First-principles data

Q: What does r2SCAN+rVV10 give for Cu4HfTe4 (P-43m)?
A: The D_calc is 7.13 g/cm^3, the decomposition energy ΔE_d (compound minus competing phases) is 70 meV per atom and the atomisation energy per atom is 4.00 eV atom⁻¹.

Q: What does r2SCAN give for Eu1 N7 Si4 Y1 (#186)?
A: The bulk modulus B_0 is 185 GPa.

Q: What does PBEsol give for Ge2 Mo1 Ti2 (#127)?
A: The pressure coefficient of the highest zone-center phonon frequency is 3.59 cm⁻¹ per GPa, the Gruneisen parameter of the highest-frequency Gamma-point phonon is 1.78, the pressure-induced shift rate of the highest-frequency Raman peak is 3.59 cm⁻¹ per GPa, the min. mode Gruneisen parameter at Γ (wavenumbers over 50 cm⁻¹) is 1.13, the bulk modulus B under hydrostatic conditions is 169 GPa and the frequency of the highest optical mode at q = 0 neglecting LO–TO splitting is 342 1/cm.

Task: estimate the r2SCAN+U result for Al1 O1 Y3 (#221).
Answer: formation energy per atom -1.51 eV atom⁻¹

Task: estimate the r2SCAN result for Nb5Si3 (I4/mcm).
Answer: hyperbolic bandwidth 0.00 eV, CIE 1976 a,b chroma 4, color coordinate L* 76, a* 3, b* (yellowness/blueness) 3 and minimum plasma energy over polarizations 3.65 eV

Q: What does HSE06, on the structure from r2SCANh, of the electrons alone, at long wavelengths give for Ca3 O7 Sn2 (#36)?
A: The n (HSE06) is 1.884 and the birefringence at the HSE06 level is 0.014.

Task: estimate the r2SCAN+rVV10 result for In1 Se3 Y1 (#62).
Answer: net magnetic moment μ 0.00 μB per atom

Experiment gives Bi4Ti3O12 (Fmmm) a volume of 12.97 Å³/atom (diffraction).
Task: estimate the r2SCAN result for orthorhombic bismuth titanate (#41).
Answer: V/N 12.9 Å3/atom

Q: What does r2SCAN give for the (100) surface of SrMgSi (Pnma)?
A: The surface energy is 0.81 J/m2.

Q: What does Meep, on r2SCAN+rVV10 give for Bi2 La3 Se1 (#164)?
A: The wire-grid polarizer extinction ratio at 193 nm is 18.8 dB and the transmittance of the wire-grid polariser at a wavelength of 193 nm is 30 %.

Q: What does r2SCAN give for Be1 Cd3 Se4 (#215)?
A: The elastic shear modulus is 21 GPa and the modulus of elasticity in tension is 56 GPa.

Q: What does r2SCAN give for the (10-10) surface of NbSn (P63/mmc)?
A: The surface energy is 1.27 J/m2.

Q: What does r2SCAN+rVV10 give for YCuTe2 (P3m1) (temperature: 300)?
A: The largest principal value of the r2SCAN BTE lattice thermal conductivity tensor at room temperature is 4.59 W/m-K, the direction-averaged phonon thermal conductivity of the isotopically pure crystal at room temperature from the Boltzmann transport equation with r2SCAN is 4.18 W/m-K, the four-phonon (4ph) share of scattering among the phonons responsible for heat transport at room temperature from the Peierls–Boltzmann equation in r2SCAN is 10.6 %, the phonon mean free path at 50% cumulative lattice thermal conductivity at room temperature (BTE, r2SCAN) is 54.0 nm, the r2SCAN phonon thermal conductivity in the a direction at room temperature from Boltzmann transport theory is 4.59 W/m-K and the BTE-calculated b-direction phonon thermal conductivity κ_ph at room temperature in r2SCAN is 4.59 W/m-K.

Q: What does r2SCAN give for Ba1 S4 Sn3 (#6)?
A: The bulk modulus B_0 is 35 GPa.

Q: What does phonons at Γ and the response to a field (r2SCAN+rVV10) give for Cd5 O1 S4 (#82) (temperature: 600, bands: hse06, carriers: electrons, doping: 19)?
A: The ε_static as supplied to AMSET is 9.7 and the effective polar-mode energy E_po is 40 meV.

Q: What does r2SCAN give for iridium ditelluride (#12)?
A: The elastic shear modulus is 53 GPa and the modulus of elasticity in tension is 134 GPa.